First-principles data

WReS4 [P-6m2] was studied in PBE+D3(BJ), where its volume equals 17.1 Å^3/atom.
rhombohedral In5P2As3 [R3m] was studied in SevenNet-l3i5+D3(BJ) (machine-learned potential), where its enthalpy of formation equals -0.18 eV atom⁻¹.
Within HSE06@PBE, thortveitite-type indium germanate is found to have a calculated direct band gap of 3.761 eV. In experiments on it, the band gap is 4.43 eV.
rhombohedral IrNiSi4 [R-3m] (at 2.5 GPa) was studied in PET-OMAD-S (machine-learned potential), where its volume equals 14.0 Å^3/atom.
Within PET-MAD-S 1.6 (machine-learned potential), trigonal CdZnSe2 [P3m1] (at 4 GPa) is found to have a lowest optical phonon frequency at Γ (imaginary shown as negative) of 35.15 cm-1.
monoclinic Pd3NiGeSi3 [Pm] was studied in r2SCAN, where its density equals 7.692 g/cm^3, its average nearest-neighbor distance ⟨dNN⟩ equals 2.400 Å, its a-axis lattice constant equals 5.563 Å, its unit cell dimension b equals 3.426 Å, its lattice parameter c equals 6.058 Å and its conventional unit cell angle β equals 90.40 deg.
Within revPBE, lonsdaleite germanium (-1% [11-20] uniaxial strain) is found to have a lowest optical phonon frequency at Γ (imaginary shown as negative) of 50.13 cm-1.
Within rev-vdW-DF2, trigonal tellurium (under biaxial strain of -1.6% in the (0001) plane) is found to have a strain energy of 2.078 meV atom⁻¹ and an average in-plane normal stress (+ tensile, − compressive) of -0.627 GPa.
Within r2SCAN, rhombohedral In2TeS [R-3m] is found to have a DOS near EF (about ±0.2 eV) of 0.491 states/eV per atom and a Fermi-surface average of vF of 7.054 10⁵ m/s.
MnFeCo [P3m1] (+2.4% uniaxial strain along [11-20]) was studied in PBEsol (remark: doubtful), where its volume equals 10.2 Å^3/atom.
wurtzite lithium bromide was studied in WC, where its calculated direct band gap equals 4.817 eV. Experimentally, LiBr (rock salt, Fm-3m) has a band gap of 7.6 eV (mostly low-temperature values).
Within WC, tetragonal NdAlGe [I41md] (under biaxial strain of +2.4% in the (001) plane) is found to have a DOS near EF (about ±0.2 eV) of 5.173 states/eV per atom, a spin polarization near the Fermi level of 94.12 % and a maximum atom-resolved spin moment of 3.279 μ_B. As measured, unstrained NdAlGe (noncentrosymmetric tetragonal I4_1md, I41md) has an ordered moment of 3 μB (single crystal, for Nd, 1.5 K, neutron diffraction refinement).
orthorhombic VMoSi2 [Pmmm] was studied in LDA, where its volume equals 13.2 Å^3/atom.
orthorhombic HfZrO4 (HZO) [Cmmm] was studied in PBEsol, where its volume equals 12.6 Å^3/atom.
Pb2ZrSnO6 [P4/mmm] was studied in r2SCAN+rVV10 (remark: doubtful), where its harmonic average of the effective mass of holes over crystal directions equals 1.629 m0.
An isolated sheet of BeSiCS was studied in PBE, where its average nearest-neighbor distance ⟨dNN⟩ equals 1.900 Å, its thickness excluding van der Waals radii equals 3.154 Å, its a-axis lattice constant equals 3.237 Å and its ⟨d⟩ from the S site to its 3 NNs equals 2.272 Å.
Within SevenNet-0+D3(BJ) (machine-learned potential), rhombohedral SnSi6C7 [R3m] is found to have a volume of 11.1 Å^3/atom.
Within PBEsol, Al8P7As [Cm] is found to have a calculated band gap Eg of 0.52 eV.
Within PBEsol, orthorhombic RuCo3Si8 [Cmmm] (under biaxial strain of -2.25% in the (001) plane) is found to have a distance from ruthenium to the furthest atom in its first coordination sphere of 2.395 Å and a lattice strain Δd/d0 of the (001) planes of 2.423 %.
Sn2Re2S7Se [P3m1] was studied in PBE+D3(BJ), where its volume equals 19.9 Å^3/atom.
CoPdSi4 [P4/mmm] was studied in revTPSS, where its DOS near EF (about ±0.2 eV) equals 0.209 states/eV per atom.
Within GLLB-SC, rhombohedral AgNCO [R3m] is found to have a calculated band gap Eg of 3.74 eV.
orthorhombic W2Rh3Co3 [Amm2] (+1% [001] uniaxial strain) was studied in SevenNet-l3i5 (machine-learned potential), where its volume equals 13.5 Å^3/atom.
Within PBE, tetragonal K3Cd2Cl7 [I4/mmm] is found to have an a-axis lattice constant of 5.281 Å, a lattice parameter c of 25.96 Å, a density of 2.708 g/cm^3, an average nearest-neighbor distance ⟨dNN⟩ of 2.779 Å, a shortest Cd–neighbor distance in the first coordination shell of 2.562 Å and a distance from cadmium to the furthest atom in its first coordination sphere of 2.662 Å.
Within MACE-MPA-0 (machine-learned potential), trigonal Cd3Mg3S5Se [P3m1] is found to have a modulus of rigidity (Hill average) of 16.13 GPa, a polycrystalline Young's modulus (Hill) of 43.84 GPa, a C11 of 80.30 GPa, a C12 of 40.96 GPa, a C13 of 34.39 GPa and a C33 of 85.24 GPa.
rhombohedral AlB4N4P [R3m] (+1.5% biaxial strain in (0001), no Poisson relaxation) was studied in GFN1-xTB (tight binding), where its strain energy equals 5.813 meV atom⁻¹ and its average in-plane normal stress (+ tensile, − compressive) equals 7.449 GPa.
InN (indium nitride) was studied in LDA, where its enthalpy of formation equals -0.18 eV atom⁻¹. As measured, it has a formation enthalpy of -4.2 kcal/mol, or -0.0911 eV/atom (298 K).
GdPtHgMg [F-43m] (on the lattice of GdPtHgCd) was studied in PBEsol+U, where its DOS near EF (about ±0.2 eV) equals 0.569 states/eV per atom, its Fermi-surface average of vF equals 6.922 10⁵ m/s, its spin polarization near the Fermi level equals 1.46 % and its maximum atom-resolved spin moment equals 7.082 μ_B.
rhombohedral Ca2SrP2O8 [R-3m] was studied in r2SCAN, where its conduction-band effective mass equals 1.49 m0.
2H β-gallium selenide (under biaxial strain of +1.6% in the (0001) plane) was studied in PBEsol+D3(BJ), where its calculated direct band gap equals 0.528 eV. In the lab, unstrained GaSe (P63/mmc) shows a smallest direct gap of 1.97 eV (powder, diffuse reflectance).
1T-titanium ditelluride [P-3m1] (under biaxial strain of +1% in the (0001) plane) was studied in PBE+D3(BJ), where its lowest optical phonon frequency at Γ (imaginary shown as negative) equals 101.7 cm-1.
SmAuGa3 [I-4m2] was studied in PBE, where its DOS near EF (about ±0.2 eV) equals 1.786 states/eV per atom, its spin polarization near the Fermi level equals 81.06 % and its maximum atom-resolved spin moment equals 5.444 μ_B.